{"formula": "hexagonal lanthanum copper aluminum germanide (La3CuAl3Ge2)", "sg": "P-62m", "xc": "PET-MAD-S 1.6 (machine-learned potential)", "elastic constant C44 [GPa]": 53.70, "Poisson's ratio (Hill average)": 0.328, "longitudinal speed of sound in a polycrystal [km/s]": 4.199, "transverse speed of sound in a polycrystal [km/s]": 2.125, "elastic Debye temperature [K]": 250.6}
{"formula": "La4RuIrAg2", "sg": "Pm", "xc": "HSE", "volume [Å³/atom]": 27.1}
{"formula": "Fr2CuAgTiTe4", "sg": "C222", "xc": "HISS+SOC", "remark": "without LO-TO splitting", "top optical phonon [cm-1]": 291}
{"formula": "tetragonal LiAg5In2Al4Se12", "sg": "I-4", "xc": "MACE-MPA-0 (machine-learned potential)", "volume [Å³/atom]": 26.3}
{"formula": "orthorhombic Y2S2Te", "sg": "Immm", "xc": "r2SCAN+D3(BJ)", "volume [Å³/atom]": 29.8}
{"formula": "rhombohedral ordered Sn0.125Ge0.875", "sg": "R3", "xc": "GGA-PBEsol", "energy of formation [eV/atom]": 0.12}
{"formula": "orthorhombic AgAuCuVTe4", "sg": "P222", "xc": "HISS", "transverse speed of sound in a polycrystal [km/s]": 1.405, "elastic Debye temperature [K]": 149.0}
{"formula": "CoGeSTe", "sg": "Cm", "case": "on the lattice of SnGeSTe", "xc": "BLYP", "density of states within about 0.2 eV of the Fermi level [states/eV per atom]": 0.646, "spin polarisation near the Fermi level [%]": -59.87, "largest spin moment on one atom [μB]": 1.502}
{"formula": "LaNiIn3", "sg": "I-4m2", "xc": "GGA-PBEsol", "remark": "without LO-TO splitting", "top optical phonon [cm-1]": 190}
{"formula": "rhombohedral MnSiO3 (manganese metasilicate)", "sg": "R-3", "case": "+1.6% biaxial strain in the (0001) plane", "xc": "MACE-MPA-0 (machine-learned potential)", "volume [Å³/atom]": 10.2, "lab value": "unstrained MnSiO3 (P-1): volume 11.60 Å³/atom (diffraction)"}
{"formula": "hexagonal BaCaOSe", "sg": "P6_3mc", "xc": "SevenNet-0 (machine-learned potential)", "volume [Å³/atom]": 28.2}
{"formula": "cubic ordered Hf0.5Zr0.5Ni2", "sg": "F-43m", "xc": "GGA-PBEsol", "Poisson's ratio (Hill average)": 0.301, "longitudinal speed of sound in a polycrystal [km/s]": 5.445, "transverse speed of sound in a polycrystal [km/s]": 2.905, "elastic Debye temperature [K]": 406.6}
{"formula": "KGeSb", "sg": "R3m", "xc": "GGA-PBEsol", "bulk modulus [GPa]": 28}
{"formula": "triclinic MgGa2O3Se", "sg": "P1", "xc": "SevenNet-l3i5 (machine-learned potential)", "remark": "without LO-TO splitting", "top optical phonon [cm-1]": 593}
{"formula": "orthorhombic GaAlNP", "sg": "Pmc2_1", "case": "at 6 GPa", "xc": "HSE", "calculated band gap [eV]": 1.16}
{"formula": "monoclinic HfS3 (hafnium trisulfide)", "sg": "P2_1/m", "case": "+2% uniaxial strain along [100]", "xc": "HSE06+D3", "calculated band gap [eV]": 1.89, "lab value": "unstrained HfS3 (ZrSe3 type, P21/m): optical gap 1.95 eV (diffuse reflectance spectroscopy)"}
{"formula": "SnZrCl6", "sg": "R-3", "xc": "r²SCAN", "volume [Å³/atom]": 28.0}
{"formula": "tetragonal Ga2PN", "sg": "P-4m2", "xc": "mBJ", "calculated band gap [eV]": 0.47}
{"formula": "tetragonal Mn2FeIn intermetallic", "sg": "P4/mmm", "xc": "BEEF-vdW", "remark": "doubtful: it relaxed to a cell whose proportions differ from the given one's by over 8%", "density of states within about 0.2 eV of the Fermi level [states/eV per atom]": 0.893, "mean Fermi velocity [10⁵ m/s]": 2.099, "spin polarisation near the Fermi level [%]": -73.23, "largest spin moment on one atom [μB]": 3.294}
{"formula": "tetragonal Zr5Ru3 intermetallic", "sg": "P4/mmm", "xc": "DFT-LDA", "volume [Å³/atom]": 17.7}
{"formula": "cubic tantalum ruthenium arsenide (TaRuAs)", "sg": "F-43m", "case": "+1.5% biaxial strain in the (111) plane", "xc": "PBEsol+DMFT", "calculated band gap [eV]": 0.43}
{"formula": "monoclinic ordered RbKAgAs0.5P0.5", "sg": "Pm", "xc": "N12", "longitudinal speed of sound in a polycrystal [km/s]": 2.923, "transverse speed of sound in a polycrystal [km/s]": 1.596, "elastic Debye temperature [K]": 170.0}
{"formula": "cubic rubidium gallium hydride (RbGaH4)", "sg": "F-43m", "case": "+1% biaxial strain in the (111) plane", "xc": "PBE0", "calculated band gap [eV]": 6.61}
{"formula": "monoclinic potassium magnesium bismuth oxide (K3Mg2BiO6)", "sg": "C2/m", "xc": "HSE", "calculated smallest direct gap [eV]": 3.871}